DFT results

Calculations on Fe4 Ni1 Pd3 Pt4 (P1) with PBEsol yield a calculated bandgap of 0.00 eV.

With HSE06, we obtain for Ca2 H1 N1 (P-3m1) a calculated bandgap of 2.52 eV.

Calculations on a 2D sheet of rhombohedral graphite (C) (5 layers) with HSE06 yield a calculated bandgap of 0.00 eV. As measured, C (graphene, P6/mmm) has a band gap of 0.0 eV (monolayer).

With PBE, we obtain for the Nb1 O4 Y1 (001) surface (P2/c) (8.0 Å film) a calculated bandgap of 3.57 eV. Measurements on bulk Nb1 O4 Y1 (C2/c) find a band gap of 4.4 eV (transmittance).